PET-OMat-S (machine-learned potential) gives ordered In0.6Ga0.4P (space group #160) (+0.75% uniaxial strain along [11-20]) an average volume per atom of 24.3 Å³ per atom.
GGA-PBEsol predicts that CdZnSSe (space group #156) (-2% biaxial strain in the (0001) plane) has a calculated bandgap of 0.31 eV. Experimentally, Cd0.5Zn0.5S0.5Se0.5 (wurtzite, P63mc) has a band gap of 2.45 eV (film, 300 K, optical transmission).
GGA-PBEsol predicts that AgGaO2 (space group #194) (on the lattice of AgAlO2) (remark: without LO-TO splitting) has a highest Γ-point phonon frequency of 760 cm⁻¹. When unstrained AgGaO2 (3-layer polytype, R-3m) is measured, the highest zone-centre phonon is 674 cm⁻¹ (powder, Raman).
PBE+D3(BJ) gives CsAuF2 (space group #166) (on the lattice of CsAgF2) a me* of 0.55 mₑ.
GGA-PBE gives FeZnSSe (space group #8) (+0.8% biaxial strain in the (001) plane) (remark: doubtful) an electronic DOS in a window of about ±0.4 eV centered on the Fermi energy of 0.688 states/eV per atom.
GGA-PBEsol predicts that ordered SnSe0.25S0.75 (space group #221) (on the lattice of Pb4SeS3) has a mean distance to the closest neighbouring atom of 2.981 Å and an average Sn-site bond length (6 nearest neighbors) of 2.981 Å.
MACE-MPA-0+D3(BJ) (machine-learned potential) gives In2Ga2AsSb3 (space group #160) an isotropic shear modulus μ (Hill approximation) of 21.40 GPa, a Young's modulus (Voigt–Reuss–Hill average) of 56.37 GPa, a C11 of 86.65 GPa, a C12 of 36.09 GPa, a C13 of 30.55 GPa and a C33 of 94.13 GPa.
GGA-PBEsol gives a nanosheet of FeBr2 (+4% biaxial strain in its plane) a mean distance to the closest neighbouring atom of 2.605 Å, a thickness t measured between outermost atomic centres of 2.868 Å, a min. Fe–1NN distance of 2.605 Å and a maximum first-shell Fe–neighbour separation r_max of 2.605 Å.
GGA-PBEsol predicts that corundum V2O3 (space group R-3c) (+1.2% uniaxial strain along [0001]) has a maximum site-projected spin moment of 0.798 μB, a ΔE vs. the undeformed cell of 1.154 meV/atom and an applied uniaxial stress (σ > 0 for tension) of 3.358 GPa. When unstrained V2O3 (R-3c) is measured, the ordered moment is 1.2 μB (for V).
RPBE gives GaTaCGe (space group #160) an electronic DOS in a window of about ±0.2 eV centered on the Fermi energy of 0.383 states/eV per atom and an average Fermi velocity of 6.850 10⁵ m/s.
B3LYP gives beta-InSe a calculated bandgap of 1.44 eV. Measurements on InSe (P63/mmc) find a band gap of 1.34 eV (single crystal, 17 K, optical absorption edge).
LDA predicts that CdI2-type VTe2 has a magnetic moment per atom of 0.00 μB/atom.
HSE predicts that a nanosheet of TiSSe (on the lattice of ZrSSe) has a calculated bandgap of 1.18 eV.
MACE-MPA-0 (machine-learned potential) gives MgB2ZrO6 (space group #148) an isotropic shear modulus μ (Hill approximation) of 72.45 GPa, a Young's modulus (Voigt–Reuss–Hill average) of 183.5 GPa, a C11 of 288.5 GPa, a C12 of 95.28 GPa, a C13 of 70.53 GPa and a C33 of 173.2 GPa.
GGA-PBEsol predicts that InGa3P3As (space group #8) (-1% biaxial strain in the (001) plane) has an average volume per atom of 21.7 Å³ per atom.
GFN1-xTB (tight binding) gives InGa2N3 (space group #119) (+2% uniaxial strain along [001]) an average volume per atom of 14.3 Å³ per atom.
HSE06@PBE gives Na2SrSnO4 (space group #187) (-0.8% uniaxial strain along [0001]) a calculated bandgap of 1.67 eV.
GGA-PBEsol predicts that BaNb3O6 (space group R3m) (-0.5% uniaxial strain along [0001]) has a lattice parameter a of 12.16 Å, a c-axis lattice parameter of 2.840 Å, a mass density of 7.020 g/cm³, a mean distance to the closest neighbouring atom of 2.117 Å, a min. Nb–1NN distance of 2.061 Å and a maximum first-shell Nb–neighbour separation r_max of 2.179 Å. In the lab, unstrained BaNb3O6 (R3m) shows a = 11.433, c = 3.495 Å (diffraction).
GGA-PBEsol gives Ag2La2Si3O10 (space group #139) a formation energy from the elements of -2.44 eV/atom.
MACE-MPA-0+D3(BJ) (machine-learned potential) gives YSc2In2N5 (space group R-3m) (-1% uniaxial strain along [1-100]) an average volume per atom of 12.3 Å³ per atom.
GGA-PBE gives monoclinic Cr3Se4 (+1.6% uniaxial strain along [010]) an electronic DOS in a window of about ±0.2 eV centered on the Fermi energy of 0.330 states/eV per atom, a spin polarization P close to the Fermi level of 85.15 %, a maximum site-projected spin moment of 3.383 μB, a ΔE vs. the undeformed cell of 1.361 meV/atom and an applied uniaxial stress (σ > 0 for tension) of 1.415 GPa. As measured, unstrained Cr3Se4 (C2/m) has an ordered moment of 4 μB (for Cr, 4.2 K, Cr I site).
PBE+D3 gives BiSbSeTe2 (space group #12) (-3% biaxial strain in the (100) plane) a ΔE vs. the undeformed cell of 14.77 meV/atom and a half-trace of the in-plane stress tensor (compression negative) of -2.501 GPa.
GGA-PBE gives Sr3Ca3Au2Hg2 (space group #38) (remark: doubtful: it includes the strain energy of another functional's geometry) a formation energy from the elements of -0.56 eV/atom.
GGA-PBEsol gives VSi5C6 (space group #156) (spins ferromagnetic) a magnetic moment per atom of 0.04 μB/atom.